DFT results

| formula | space group | case | experimental value | method | result |
|---|---|---|---|---|---|
| In₂SbBi (11-20) surface | #160 | 7.2 Å film | - | PBE | mean nearest-neighbour (NN) spacing 2.898 Å; slab thickness between the outermost nuclei 5.416 Å; minimum nearest-neighbour distance 2.865 Å |
| tetragonal strontium titanate (100) surface | #140 | 5.5 Å film | SrTiO3 (perovskite, Pm-3m): electron affinity 4.1 eV (single crystal) | PBEsol | CBM depth below vacuum 2.38 eV |